Simulation summary

rev-vdW-DF2 predicts that CrSe4Te2W2 [No. 156] (under biaxial strain of +1.5% in the (0001) plane) has a V/N of 22.8 Å³ per atom.
DFT-PBEsol gives Co4RhNiAl6 [Imm2] (+0.5% uniaxial strain along [001]) a V/N of 11.7 Å³ per atom.
DFT-r2SCAN predicts that TiAlMo12 [P2/m] has a V/N of 15.6 Å³ per atom.
BLYP gives Pt5Pd [P4/mmm] a V/N of 16.6 Å³ per atom.
DFT-PBEsol gives the thallium yttrium bismuth sulfide Tl2YBiS4 [No. 2] a V/N of 25.1 Å³ per atom.
SevenNet-l3i5 (machine-learned potential) gives CuIO2Sr2 [No. 166] a V/N of 24.6 Å³ per atom.
DFT-PBEsol predicts that Ta3Nb2Rh [P4/mmm] (-1.5% biaxial strain in the (001) plane) has a V/N of 16.7 Å³ per atom.
rev-vdW-DF2 predicts that As [Pm-3m] has a V/N of 20.5 Å³ per atom. Measurements on As (R-3m) find a volume of 21.33 Å³/atom (78 K, diffraction).
r²SCAN+D3(BJ) predicts that C3H9In [No. 86] has a V/N of 9.7 Å³ per atom. In the lab, C3H9In (P42/n) shows a volume of 10.27 Å³/atom (100 K, diffraction).
rev-vdW-DF2 gives I7Nb3Te [No. 156] (+1.6% [11-20] uniaxial strain) a V/N of 32.0 Å³ per atom.
DFT-PBEsol predicts that hcp ruthenium [No. 194] (under biaxial strain of -0.8% in the (0001) plane) has a V/N of 13.2 Å³ per atom. Experimentally, unstrained Ru (P63/mmc) has a volume of 13.55 Å³/atom (diffraction).
DFT-r2SCAN gives the zinc vanadium selenide Zn2VSe4 [No. 82] (under biaxial strain of +2.4% in the (001) plane) a V/N of 24.8 Å³ per atom.
MACE-MPA-0 (machine-learned potential) gives Sb2Sc3Te [No. 12] (chemically ordered, C2/m) a V/N of 25.7 Å³ per atom.
DFT-r2SCAN predicts that the lithium tin lead oxide Li8SnPbO8 [No. 38] has a V/N of 10.6 Å³ per atom.
DFT-PBEsol gives In3Te2 [R-3m] (at 1 GPa) a V/N of 29.0 Å³ per atom.
r²SCAN+rVV10 gives SiH2ClI [Pna21] a V/N of 23.5 Å³ per atom.